As1 In3 P1 Sb1 (Cm) / PBEsol / compression modulus 54 GPa
Br6 Ga1 Ge1 Rb1 (P312) / PBEsol (remark: doubtful: two programs disagree under PBEsol) / harmonic average of the effective mass of holes over crystal directions 3.832 m_e
Fe1 Ge2 Ru1 Sr1 (F222) / MACE-MPA-0 (machine-learned potential) / atomic volume 19.3 Å3/atom
In2 Sn1 (C2/m) / PET-MAD-S 1.6 (machine-learned potential) / lowest q = 0 optical phonon frequency ν_opt (minus sign if imaginary) 23.94 cm-1
B2 Ga1 N1 Sb2 (P3m1), at the lattice parameters of GaB2NAs2 / r2SCAN / DOS near E_F (about ±0.2 eV) 0.070 states/eV per atom
At3 Ca5 P3 Sr1 (Cm), P = 3 GPa / HSE06 / computed bandgap 2.30 eV
Zr3S3Se2Te (Cm) / vdW-DF-cx (remark: doubtful: it includes the strain energy of another functional's geometry) / formation energy per atom -1.44 eV atom⁻¹
Cd1 Ni1 (R-3m) / r2SCAN / atomic volume 15.2 Å3/atom [measured: Cd1 Ni1 (Fd-3m): volume 15.39 Å³/atom (diffraction)]